Simulation summary

CdMgSe2 (I-42d)
functional: PET-OMAD-S (machine-learned potential)
heat of formation: -0.9 eV atom⁻¹

NiPt (Pmmn)
functional: optPBE-vdW
electronic density of states near the Fermi level (within about 0.2 eV): 1.571 states/eV per atom
near-EF spin polarization: -62.66 %
maximum local spin moment: 0.751 μB
magnetocrystalline anisotropy energy (positive for an easy axis): 0.633 meV per atom
magnetocrystalline anisotropy energy density (positive for an easy axis): 7.410 MJ/m³
orbital magnetic moment μL of the most magnetic species: 0.029 μB
lab value: Ni0.5Pt0.5 (alloy, Fm-3m): ordered moment 0.28 μB (for Ni, magnetic diffuse neutron scattering)

Co4CuIn (F-43m), moments aligned in the same direction
functional: LDA+SOC
electronic density of states near the Fermi level (within about 0.2 eV): 1.524 states/eV per atom
maximum local spin moment: 1.460 μB
maximum magnitude of the site-projected orbital moment: 0.086 μB

HfSe6TiV (P3m1)
functional: LDA
remark: doubtful: it includes the strain energy of another functional's geometry
heat of formation: -1.0 eV atom⁻¹

In2Ir2NiSiTi3 (Ama2)
functional: r2SCAN
volume per atom: 16 Å3/atom

TmCuGe (P63mc)
functional: r2SCAN
remark: doubtful
volume per atom: 19 Å3/atom

CoHf5Ru4 (P4/mmm)
functional: HSE06
electronic density of states near the Fermi level (within about 0.2 eV): 0.240 states/eV per atom

CdO6STi (P-31c)
functional: r2SCAN
CBM effective mass: 1.10 m_e

AlBaO6Ti2 (Cm)
functional: PBEsol
heat of formation: -2.9 eV atom⁻¹

MgCN2 (R-3m), -1.5% biaxial strain in the (11-20) plane
functional: MACE-MPA-0 (machine-learned potential)
volume per atom: 11 Å3/atom

SnYZn (P63/mmc)
functional: PBEsol
heat of formation: -0.7 eV atom⁻¹

AuMgSb (F-43m), (001) biaxial strain, ε = +2%
functional: PBEsol
lowest optical-branch frequency at the BZ center (negative for an imaginary mode): 117.0 cm^-1

CsH (Pm-3m), +3% biaxial strain in (111), no Poisson relaxation
functional: PBEsol
remark: without LO-TO splitting
highest-frequency Γ mode without LO–TO splitting: 354 cm^-1

Br3CsPb (Cmcm), +2% uniaxial deformation along [100], cell otherwise fixed
functional: N12
E(ε) − E(0): 0.948 meV per atom
uniaxial normal stress (compression negative): 0.542 GPa

La2S2Te (Immm)
functional: r2SCAN
heat of formation: -2.3 eV atom⁻¹

WNi2 (C2/m)
functional: HISS
calculated energy gap: 0.0 eV

NbNi2Sn2Y (R3m)
functional: PBEsol
hole conductivity effective mass (directional harmonic mean): 0.819 m_e

CdGe2Mn3 (P6/mmm)
functional: SevenNet-0 (machine-learned potential)
G_Hill: 40.80 GPa
Hill Young's modulus EH: 104.9 GPa
elastic tensor component C11: 103.0 GPa
elastic tensor component C12: 47.86 GPa
elastic tensor component C13: 68.47 GPa
elastic tensor component C33: 217.6 GPa

Ga2O5Pb2 (Immm)
functional: PBEsol
calculated lowest direct bandgap: 1.989 eV

CdCN2 (R-3m), -0.8% biaxial strain in the (0001) plane
functional: vdW-DF-cx
volume per atom: 13 Å3/atom
lab value: unstrained CdCN2 (R-3m): volume 13.10 Å³/atom (diffraction)

Ag3As2Na3 (R-3m), +3.6% [1-100] uniaxial strain
functional: HSE06
volume per atom: 24 Å3/atom

GaSe3 (Cmcm)
functional: r2SCAN+D3(BJ)
volume per atom: 23 Å3/atom

Ga3In2P2Sb3 (I-4m2)
functional: r2SCAN
volume per atom: 28 Å3/atom

MgN2V (R-3m), FM ordering
functional: r2SCAN
remark: doubtful
bulk modulus B: 221 GPa

C8Cr3Hf2Ta3 (P2/m)
functional: PET-OMat-S (machine-learned potential)
remark: without LO-TO splitting
highest-frequency Γ mode without LO–TO splitting: 707 cm^-1

PtSn4 (Ccce)
functional: PET-OMat-S (machine-learned potential)
volume per atom: 25 Å3/atom
lab value: volume 23.39 Å³/atom (diffraction)

AlNb3 (P4/mmm)
functional: LDA
remark: doubtful
average Fermi velocity: 3.449 10⁵ m/s

Pd3Te8 (R-3), +2.4% [0001] uniaxial strain
functional: AM05
electronic density of states near the Fermi level (within about 0.4 eV): 0.530 states/eV per atom

Nb2ReSe4Te2 (P3m1)
functional: vdW-DF
remark: doubtful: it includes the strain energy of another functional's geometry
heat of formation: -0.4 eV atom⁻¹

Pb3SnS3Te (Amm2)
functional: PET-OMAD-S (machine-learned potential)
volume per atom: 27 Å3/atom

AgIn4LiSn2Sr2 (Amm2)
functional: r2SCAN+SOC
heat of formation: -0.5 eV atom⁻¹

GeO8Zr3 (I-42m)
functional: HSE06
calculated lowest direct bandgap: 5.981 eV